Within PET-MAD-S 1.6 (machine-learned potential), Hf (space group Fm-3m) is found to have a volume of 22.5 Å³/atom. Experiment gives Hf (P63/mmc) a volume of 22.38 Å³/atom (diffraction).
alpha-GeTe (uniaxial [0001] strain of +1.2%) was studied in PET-MAD-S 1.6 (machine-learned potential), where its volume equals 28.1 Å³/atom. Experiment gives unstrained GeTe (Fm-3m) a volume of 27.27 Å³/atom (diffraction).